Calculated properties

r2SCAN run on rhombohedral InAlSe2S [R3m] finished: formation energy = -0.86 eV per atom
r2SCAN run on rhombohedral PbInS2 [R-3m] finished: density = 6.62 g/cm³, energy above competing phases = 134 meV/atom, cohesive energy = 3.33 eV/atom, states at Fermi level = 0.54 per eV per atom
the Bethe-Salpeter equation (on r2SCAN's bands) run on K5Br7 [C2/m] finished: binding energy of the lowest singlet exciton by the Bethe-Salpeter equation = 2.591 eV, height of the lowest singlet exciton above the lowest triplet = 620.6 meV
r2SCAN run on Pd2Pb3 [P63/mmc] finished: volume = 24.1 Å³ per atom
PBE run on L21 Mn2CrAl [Fm-3m] finished: volume = 11.7 Å³ per atom
r2SCAN run on Rb3MoN3 [Cmcm] finished: largest atomic moment = 0.33 μB, magnetisation = 0.13 T
r2SCAN run on orthorhombic BaO4H2 [Pccn] finished: volume = 12.0 Å³ per atom
r2SCAN+rVV10 run on hexagonal YZnSi [P-6m2] finished: volume = 19.4 Å³ per atom
PBE run on trigonal YSiI [P-3m1], wavelength: 633, thickness: 10 finished: least plasma energy over polarisations = 0.29 eV, reflectance at 633 nm = 40 %, plasmonic quality −ε1/ε2 at 633 nm = 0.00, lightness L* = 62, redness a* = 8, yellowness b* = 4
r2SCAN linear response run on tetragonal ScFe2Ir5 [I4/mmm], transition: Néel finished: Curie-Weiss temperature by linear response = -572 K
HSE06 run on trigonal LiAlMo2O8 (lithium aluminum molybdate) [P-3m1] finished: computed band gap = 5.26 eV
rev-vdW-DF2 run on orthorhombic TaBr2F2 [Cmmm] finished: density = 5.84 g/cm³, energy above competing phases = 57 meV/atom, states at Fermi level = 0.09 per eV per atom
r2SCAN+rVV10 run on orthorhombic K2Te3 (potassium tritelluride) [Pnma] finished: volume = 36.8 Å³ per atom; vs expt.: volume 37.70 Å³/atom (diffraction)
r2SCAN+rVV10 run on Ta2O4ICl [Amm2] finished: formation energy = -2.52 eV per atom
r2SCAN+rVV10 run on trigonal Sn3Se2S4 [P-3m1] finished: shear modulus = 21.7 GPa, Young's modulus = 53.7 GPa
r2SCAN+rVV10 run on cubic CaIrAs [P2_13] finished: density = 7.95 g/cm³, cohesive energy = 5.11 eV/atom, states at Fermi level = 0.199 per eV per atom
r2SCAN run on tetragonal Li3Au2Tl [P4/mmm] finished: magnetic moment = 0.00 μB per atom
r2SCAN+rVV10 run on monoclinic Cs2GeO3 (cesium metagermanate) [C2/m] (remark: without LO-TO splitting) finished: highest zone-center phonon = 787 cm⁻¹
r2SCAN run on Y5C3H4 [R-3m] finished: formation energy = -0.57 eV per atom
r2SCAN run on rhombohedral AgTaO3 (silver tantalate) [R-3c] finished: shear modulus = 74 GPa, Young's modulus = 196 GPa
HSE06 run on CaUO4 [R-3m] finished: computed band gap = 3.80 eV
r2SCAN run on La3ScN4 [Cmmm] finished: formation energy = -1.51 eV per atom
HSE06 run on rhombohedral PbPdF6 [R-3m] finished: computed least direct gap = 3.56 eV
r2SCAN run on triclinic BiNbO4 (bismuth niobate) [P-1] finished: density = 7.36 g/cm³, energy above competing phases = 8 meV/atom, cohesive energy = 5.64 eV/atom; vs expt.: BiNbO4 (phase not stated): density 7.297 g/cm³ (from XRD lattice parameters)
PBEsol, harmonic run on cubic CuTi3O3 [Pm-3m] finished: lowest optical phonon at Γ (negative if imaginary) by PBEsol = -90 cm⁻¹, highest phonon at Γ without the LO shift by PBEsol = 459 cm⁻¹, lowest phonon among the waves that double the cell (negative if imaginary) by PBEsol = -86 cm⁻¹, most imaginary phonon (negative, or 0 if there is none) by PBEsol = -90 cm⁻¹, top of the phonon spectrum by PBEsol = 483 cm⁻¹
r2SCAN+rVV10 run on monoclinic Hg4SbF5 [C2] finished: volume = 18.8 Å³ per atom
HSE06 run on tetragonal KNaAl2S4 [I-4] finished: computed least direct gap = 4.56 eV
r2SCAN+rVV10 run on IrNbO2Cl4 [C2/m] finished: density = 4.64 g/cm³, energy above competing phases = 228 meV/atom, cohesive energy = 4.59 eV/atom
r2SCAN run on cubic ZrBe [Pm-3m] finished: magnetic moment = 0.00 μB per atom
PBE run on trigonal NaLaSnI3Br3 [P3] finished: density = 4.13 g/cm³, energy above competing phases = 65 meV/atom, cohesive energy = 3.14 eV/atom
HSE06 run on monoclinic Rb4Na2Zn2O5 [C2/m] finished: computed band gap = 2.99 eV
PBEsol run on tetragonal CaNi2P2 [I4/mmm] finished: ratio of the highest to the lowest resistivity by direction = 2.00, phonon-limited resistivity at 300 K along the best direction = 8.31 μΩ cm, resistivity at 300 K of a square wire 8 nm wide = 18.6 μΩ cm